DFT results

formula & space group & theory & total magnetic moment per atom [μ_B/atom] & experiment \\
\hline
Sr2CoSi2O7 & P-421m & r2SCAN+U & 0.00 & saturation moment per atom 0.2917 μB (single crystal, in a saturating field, 2 K, high-field magnetization up to 32 T) \\